Simulation summary

In experiments on AlGaO3 (alloy, R-3c), the band gap is 6.45 eV (film, XPS energy-loss onset). At the HSE06@PBE level, monoclinic AlGaO3 ((010) biaxial strain, ε∥ = +3.6%, ε⊥ = 0) shows a computed Eg of 4.2 eV.
At the r2SCAN level, orthorhombic NiNa2O2 (space group Immm) (uniaxial [100] strain of +3%) shows an elastic strain energy of 8.128 meV atom⁻¹ and a uniaxial stress σ (positive in tension) of 7.095 GPa.
According to WC, hexagonal ZrN (space group P63/mmc) has a density of states N(E) averaged over approximately EF ± 0.2 eV of 0.265 states/eV per atom.
At the WC level, tetragonal B2SbN (space group P-4m2) shows a density of states N(E) averaged over approximately EF ± 0.2 eV of 0.353 states/eV per atom and a mean magnitude of the group velocity on the Fermi surface of 6.357 10⁵ m/s.
According to PBEsol, α-FeF3 (remark: doubtful) has an electron effective mass of 5.03 m_e.
At the EAM (force field) level, Co3Ni4Cu3 (space group P3m1) (-2% biaxial strain in the (0001) plane) shows an elastic strain energy of 10.68 meV atom⁻¹ and an average in-plane stress (tensile positive) of -7.966 GPa.
According to PBE, tetragonal Ga3Ni12Nb (space group P4/mmm) has a total magnetic moment per atom of 0.1 μB/atom.
In experiments on Gd2O2Te (I4/mmm), a = 3.962, c = 12.532 Å (X-ray diffraction). At the PBE level, tetragonal Gd2O2Te (space group I4/mmm) shows a ρ of 7.840 g/cc, a ⟨dNN⟩ of 2.525 angstrom, a lattice parameter a of 3.980 angstrom, a c-axis length of 12.68 angstrom and an average distance from the Gd site to its 4 nearest neighbors of 2.287 angstrom.
When BP (F-43m) is measured, the band gap is 2.0 eV (adamantine, 300 K). According to PBEsol, zinc-blende BP (space group F-43m) has a computed Eg of 1.1 eV.
In the lab, unstrained AgCl (Fm-3m) shows a refractive index of 2 (infrared). In the lab, unstrained AgCl (NaCl type, Fm-3m) shows an electronic permittivity of 4 (infrared reflectivity oscillator fit). At the PBE level, cubic AgCl (space group F-43m) (uniaxial [110] strain of +1%) (remark: doubtful) shows a mean electronic dielectric constant ε∞ of 3.761 and a long-wavelength refractive index n∞ averaged over polarisation directions of 1.939.
According to LDA, orthorhombic SiSn (space group Imm2) has a cell volume per atom of 26 Å3/atom.
According to PBEsol, B3 AlAs (+1.5% axial strain along [111] at fixed cross-section) has a lowest optical phonon frequency at Γ (imaginary shown as negative) of 344.9 cm⁻¹.